Pd5ZnSe (P4/mmm, no. 123); AM05; volume per atom 15.2 Å^3/atom
AgSn (Pmma, no. 51); PET-OMAD-S (machine-learned potential); volume per atom 20.9 Å^3/atom
Ge5Si3 (Pm), +2.4% biaxial strain in the (001) plane; GGA-PBEsol; volume per atom 22.4 Å^3/atom
ordered PbS0.4Se0.6 (I4/mmm, no. 139); AM05; volume per atom 27.5 Å^3/atom
MgAl2Se4 (I-42m, no. 121); GGA-PBEsol; volume per atom 24.7 Å^3/atom
VAu3 (P4/mmm, no. 123); PET-MAD-S 1.6 (machine-learned potential) (remark: not the ground state); volume per atom 16.6 Å^3/atom
CdSnPAs (R3m, no. 160); LDA; volume per atom 26.2 Å^3/atom
InAl2Sn (Fm-3m, no. 225); LAK; volume per atom 22.5 Å^3/atom
KO (P4_2/mnm, no. 136); PET-MAD-S 1.6+D3(BJ) (machine-learned potential) (remark: doubtful: it relaxed to a cell whose proportions differ from the given one's by over 8%); volume per atom 19.7 Å^3/atom; vs lab value: KO (Cmce): volume = 19.10 Å³/atom (diffraction)
MgAg2GeSe4 (I-42m, no. 121); MACE-MPA-0 (machine-learned potential); volume per atom 26.8 Å^3/atom
rhombohedral LiNbO3 (R3c, no. 161), (11-20)-plane biaxial strain: -1%; GGA-PBEsol; volume per atom 10.4 Å^3/atom; vs lab value: unstrained LiNbO3 (R3c): volume = 10.61 Å³/atom (293 K, diffraction)
ordered In0.5Ga0.5Se0.75Te0.25 (Cm, no. 8), (100)-plane biaxial strain: +1%; SevenNet-0+D3(BJ) (machine-learned potential); volume per atom 28.8 Å^3/atom
zinc-blende BeS (F-43m, no. 216), (110)-plane biaxial strain: +2%; r2SCAN+D3(BJ)-ATM; volume per atom 14.7 Å^3/atom
Sr4GeTeI2 (P2/m, no. 10), uniaxial [100] strain of -1.5%; HSE; volume per atom 38.9 Å^3/atom
ordered Si0.5Ge0.125Sn0.375 (Pmm2, no. 25); MACE-MPA-0 (machine-learned potential); volume per atom 25.9 Å^3/atom
Zr2AgAl2 (P4/mbm, no. 127); N12; volume per atom 19.0 Å^3/atom